Calculated properties

r²SCAN gives hexagonal AuGeSr (space group No. 187) (spin polarisation off) an E_f of -0.74 eV atom⁻¹.

r²SCAN+rVV10 gives orthorhombic BrCl2Zr (space group No. 59) an E_f of -1.94 eV atom⁻¹.

r²SCAN+rVV10 gives monoclinic Eu2O7P2 (space group No. 12) an E_f of -2.93 eV atom⁻¹.

r²SCAN+rVV10 gives TiNiSi-type GeMnNi an E_f of -0.34 eV atom⁻¹.

GGA-PBE predicts that rhombohedral CrKO2 (space group No. 160) has an E_f of -1.72 eV atom⁻¹.

r²SCAN+rVV10 predicts that hexagonal Ba3PdS5 (space group No. 193) has an E_f of -1.62 eV atom⁻¹.

r²SCAN+rVV10 predicts that Sr3Pd4Pt2Zn6 (space group I4/mmm) has an E_f of -0.64 eV atom⁻¹.

r²SCAN gives orthorhombic HgNTi3 (space group No. 63) an E_f of -0.95 eV atom⁻¹.

r²SCAN+U gives orthorhombic CdCl4Mn (space group No. 43) an E_f of -1.48 eV atom⁻¹.

r²SCAN gives orthorhombic Na2Pd3Si5 (space group No. 72) an E_f of -0.33 eV atom⁻¹.

r²SCAN predicts that CsLiCl2 (space group P4/nmm) has an E_f of -2.17 eV atom⁻¹.

r²SCAN+rVV10 predicts that monoclinic Pd3Rb8Sb8 (space group No. 12) has an E_f of -0.55 eV atom⁻¹.

r²SCAN+rVV10 predicts that AgTaCl7 (space group P-1) has an E_f of -1.26 eV atom⁻¹.

r²SCAN gives trigonal SSeSn (space group No. 156) an E_f of -0.45 eV atom⁻¹.

r²SCAN predicts that tetragonal AgS4V2 (space group No. 141) has an E_f of -0.89 eV atom⁻¹.

r²SCAN gives tetragonal O4RbScSi (space group No. 82) an E_f of -3.10 eV atom⁻¹.

r²SCAN predicts that orthorhombic LuN2Zr2 (space group No. 71) has an E_f of -1.57 eV atom⁻¹.

r²SCAN+U gives orthorhombic AgF4Fe (space group No. 63) an E_f of -2.16 eV atom⁻¹.

r²SCAN+rVV10 gives orthorhombic AgAsS4Tl2 (space group No. 70) an E_f of -0.26 eV atom⁻¹.

GGA-PBE gives orthorhombic Ti3W5Zr4 (space group No. 38) an E_f of -0.05 eV atom⁻¹.

r²SCAN+rVV10 predicts that proustite (Ag3AsS3) has an E_f of -0.15 eV atom⁻¹. In experiments on Ag3AsS3 (R3c), the formation enthalpy is -121.4 kJ/mol (powder, 298 K, EMF with solid electrolyte).

GGA-PBE gives cubic GdPd3 (space group No. 221) an E_f of -0.84 eV atom⁻¹. Experiment gives GdPd3 (Pm-3m) a formation enthalpy of -319 kJ/mol (powder, direct synthesis calorimetry).

r²SCAN+U gives monoclinic FeHO2 (space group No. 14) an E_f of -1.46 eV atom⁻¹. In experiments on FeHO2 (goethite, Pnma), the formation enthalpy is -561.66 kJ/mol (298.15 K).

r²SCAN+rVV10 predicts that orthorhombic ClLuSe (space group No. 59) has an E_f of -2.32 eV atom⁻¹.